DFT results

TaLi₃O₄ (I4̄3m)
functional: DFT-r2SCAN
remark: doubtful: the cell isn't fully relaxed
calculated smallest direct gap: 4.971 eV
observed: TaLi3O4 (alloy, Fm-3m): smallest direct gap = 4.95 eV (diffuse reflectance)

In₂CaGeCl₆ (R3)
functional: mTASK
calculated smallest direct gap: 5.108 eV

CSe₂ (P4₂/mnm)
functional: MGGAC
calculated smallest direct gap: 2.799 eV

alpha-As2Te3 (C2/m), +3% shear strain between [001] and [010]
functional: HSE06+D3(BJ)
calculated smallest direct gap: 0.828 eV
observed: unstrained As2Te3 (monoclinic, C2/m): band gap = 1.0 eV (0 K)

Zn₃MgS₂Se₂ (Pmm2), on the lattice of CdZn3S2Se2
functional: HLE17
calculated smallest direct gap: 2.645 eV

AlB₂N₂P (P3m1)
functional: DFT-HSE06
calculated smallest direct gap: 2.266 eV
median energy of the optical transitions: 8.831 eV

ZnCdSn4O6 (Pm)
functional: BEEF-vdW
calculated smallest direct gap: 1.319 eV

VS₂H (R3m), +1% uniaxial strain along [1-100]
functional: DFT-r2SCAN
calculated smallest direct gap: 2.263 eV

GaZnAsS (R3m)
functional: r2SCANh
calculated smallest direct gap: 1.940 eV

stannite-type HgCu₂SiTe₄, at 3 GPa
functional: r2SCAN0
calculated smallest direct gap: 1.762 eV

C36H30Te6 (P-1)
functional: HSE06+D3
calculated smallest direct gap: 1.749 eV

Ca₂CdPBi (Cmc2₁), -0.75% uniaxial strain along [100]
functional: DFT-HSE06
calculated smallest direct gap: 0.792 eV
energy relative to the unstrained cell: 0.452 meV/atom
uniaxial stress, positive in tension: -0.638 GPa

C₁₂H₁₂N₂Te₂ (P1̄), at 2 GPa
functional: HSE06+D3(BJ)
calculated smallest direct gap: 1.962 eV
hole mass (harmonic mean over directions): 0.932 m_e

VNb₃Se₁₀ (Pm), +2% biaxial strain in the (001) plane, other dimensions held
functional: HSE06+D3(BJ)
calculated smallest direct gap: 0.501 eV

beta-Si₃N₄ (P6₃/m)
functional: HSE06@PBE
calculated smallest direct gap: 6.033 eV
observed: Si3N4 (Fd-3m): band gap = 5.05 eV

ScYCs₂Se₄ (P3̄m1), +2.4% biaxial strain in the (11-20) plane
functional: WC
calculated smallest direct gap: 1.870 eV